Calculated properties

DFT (PBE) gives Tl (Im-3m, No. 229) a bulk elastic modulus of 27 GPa. In experiments on Tl (P63/mmc), the bulk modulus is 36.4 GPa (isothermal).

DFT (PBE) predicts that BaMnSb2 (I4/mmm, No. 139) (+2.4% (001) biaxial strain, out-of-plane dimension fixed) (remark: not the ground state) has an electronic density of states near the Fermi level (within about 0.2 eV) of 0.729 states/eV per atom, a spin polarization around the Fermi energy of -22.50 %, a maximum site-projected spin moment of 3.969 μB, an E_strained − E_unstrained of 9.340 meV per atom and a mean biaxial stress (tension positive) of 1.887 GPa. Experiment gives BaMnSb2 (I4/mmm) an ordered moment of 3.95 μB (for Mn, at 4 K, by neutron diffraction, on a single crystal).

PBE+D3(BJ) gives TiPtSe4 (P2/m, No. 10) a mass density of 7.468 g/cc, a mean nearest-neighbor separation of 2.539 Å, a cell parameter a of 5.641 Å, a b lattice parameter of 3.645 Å, a lattice constant c of 6.046 Å and a β (conventional cell) of 91.62 degrees.

optB86b-vdW gives Ni3Fe (R-3m) a magnetization M of 1.0 μB/atom. When Ni3Fe (Pm-3m) is measured, the saturation moment per atom is 1.183 μB (magnetic induction).

DFT (PBE) gives ScAlN2 (R-3m) (-0.5% biaxial strain in the (10-10) plane) (remark: doubtful: it includes the strain energy of another functional's geometry) an E_strained − E_unstrained of 3.738 meV per atom.

DFT (PBEsol) predicts that PbTa2O6 (Pnma, No. 62) (+1.6% strain applied along the [001] axis) has a cell parameter a of 10.98 Å, a b lattice parameter of 7.627 Å, a lattice constant c of 5.756 Å, a mass density of 9.162 g/cc, a mean nearest-neighbor separation of 2.014 Å and a shortest Pb–neighbor distance in the first coordination shell of 2.561 Å.

DFT (PBEsol) predicts that TiGeO4 (Pnc2) has an average volume per atom of 10 A^3/atom.

DFT (PBEsol) predicts that Ta2MoCo9 (R-3m, No. 166) has a formation energy from the elements of -0.2 eV atom⁻¹.